First-principles data

compound; space group; experimental value; theory; remark; theoretical band gap [eV]
CuPt2Ti; I4/mmm; -; r²SCAN+rVV10; -; 0.0
MnNdO4; P21/c; -; HSE06; 4f levels left out; 3.0
rock-salt gallium nitride; -; GaN (2H, P63mc): band gap = 3.44 eV (direct); r²SCANh; -; 1.9
Ag2CdSiS4; I-42m; Ag2CdSiS4 (Pmn21): band gap = 2.56 eV (powder, diffuse reflectance); HSE06; -; 2.1
CaBi2SnO6; R3; -; HSE06; -; 4.3
Sr8Bi11AsO38; P2; -; r²SCANh; -; 1.5
Cs2NiO2; I4/mmm; -; HSE06; -; 4.2
YSBr; Pmmn; -; HSE06; -; 3.8
Ca3Al3GeTaO12; Ia-3; -; HSE06; -; 6.0
Cu2DyGe2; I4/mmm; -; r²SCAN; 4f levels left out; 0.0
BeZn3S4; I-42m; -; HSE06; -; 4.0
Bi16Al31TiSb16; C2; -; HSEsol; -; 1.3
ZnLa2BaO5; Pnma; ZnLa2BaO5 (I4/mcm): optical gap = 4.7 eV (roughly, from a Tauc plot for an indirect gap, at an unstated temperature, by diffuse reflectance, on a powder); HSE06; -; 4.6
TaAg3S4; P-43m; -; HSE06; -; 2.8
K2SiAs2; Ibam; -; HSE06; -; 1.7
hafnium oxysulfide; P4/nmm; -; HSE06; -; 2.0
Co3Mn5; Cmmm; -; OFR2; -; 0.0
thorite (thorium silicate); -; -; DD-r²SCANH with spin-orbit coupling; -; 8.4
ordered Ge0.5Si0.5O2; P3121; -; an optimally tuned hybrid with spin-orbit coupling; -; 8.5
V2TiO4; C2/m; -; HSE06; -; 1.2
Al8In3LaSb12; P1; -; HSEsol; -; 1.0
AlInCu2Se4; I-4; -; HSE06; -; 1.5
hafnium molybdate; C2/m; -; G0W0 with spin-orbit coupling; -; 5.0
tetragonal zinc diphosphide; -; band gap = 2.1 eV (single crystal, indirect gap); DD-r²SCANH with spin-orbit coupling; -; 2.2